Q: What does PET-OMAD-S (machine-learned potential) give for YSc2Al3N6 [C2/m] (+1% biaxial strain in the (001) plane)?
A: The atomic volume is 10.6 Å^3/atom.

Q: What does LAK give for TaHfCN [R3m, #160]?
A: The DOS within ~0.2 eV of E_F is 0.290 states/eV per atom and the average electron speed at the Fermi level is 7.701 10⁵ m/s.

Q: What does DFT-LDA give for a sheet of Ge3SSe5?
A: The calculated band gap is 0.00 eV.

Task: estimate the PET-OMat-S+D3(BJ) (machine-learned potential) result for In3Ga2AlAs6 [P3m1].
Answer: VRH shear modulus G 29.05 GPa, Hill-averaged Young's modulus 74.98 GPa, second-order elastic constant C11 99.69 GPa, second-order elastic constant C12 43.16 GPa, second-order elastic constant C13 32.57 GPa and second-order elastic constant C33 121.9 GPa

Task: estimate the PET-OMat-S+D3(BJ) (machine-learned potential) result for magnesium iodide [R-3m, #166] (+1.5% equibiaxial strain in (0001)).
Answer: atomic volume 34.3 Å^3/atom
In the lab, unstrained MgI2 (P-3m1) shows a volume of 34.18 Å³/atom (150 K, diffraction).

Q: What does hybrid DFT (HSE06) give for ScInTiSiO7 [P1, #1] (at the lattice parameters of ScInGeSiO7)?
A: The calculated band gap is 5.27 eV.

Q: What does B3PW91 give for Al2AsSb [P3m1, #156] (-1% equibiaxial strain in (0001))?
A: The calculated minimum direct band gap is 1.431 eV.

Q: What does DFT (PBEsol) give for a sheet of GaSe (+0.8% uniaxial strain along a shortest lattice vector)?
A: The EA is 3.84 eV.

Task: estimate the DFT (PBEsol) result for Au4In [P-6m2, #187].
Answer: atomic volume 18.0 Å^3/atom

Q: What does DFT-LDA give for LiSbZr2O6 [C2/m, #12] (remark: doubtful)?
A: The m_h* (harmonic average over directions) is 2.609 mₑ.

Q: What does DFT (r2SCAN) give for SnGeSi2O8 [Immm, #71] (uniaxial strain ∥ [100]: +2%)?
A: The calculated minimum direct band gap is 3.190 eV.

Q: What does LAK give for Al3Ga5N8 [Pmm2, #25] (remark: doubtful: it includes the strain energy of another functional's geometry)?
A: The ΔH_f is -0.62 eV per atom.